Benchmark for YAgSn (P63mc)

### Lattice constant c
| source | value | notes |
|---|---|---|
| PBEsol | 7.296 Å | calculated |
| r2SCAN | 7.446 Å | calculated |
| measured | 7.372 Å | polycrystal, X-ray diffraction |

### Lattice constant a
| source | value | notes |
|---|---|---|
| r2SCAN | 4.706 Å | calculated |
| PBEsol | 4.666 Å | calculated |
| measured | 4.683 Å | polycrystal, X-ray diffraction |